Formula  Space group  Case  expt.  Functional  Result
orthorhombic Y2MnSbO7  Imma  (010) surface  -  r2SCAN  ionization potential 4.24 eV
monoclinic SrAl2O4  C2  -  SrAl2O4 (P21): band gap = 6.5 eV  HSE06  calculated least direct gap 6.05 eV
tetragonal Zr2TcAl  P4/mmm  -  -  r2SCAN  density 6.89 g/cm³; energy above competing phases -2 meV/atom; cohesive energy 5.82 eV/atom; states at Fermi level 0.30 per eV per atom
antiperovskite Ca3BiN  Pm-3m  (210) surface  -  r2SCAN+rVV10  surface energy 1.20 J/m²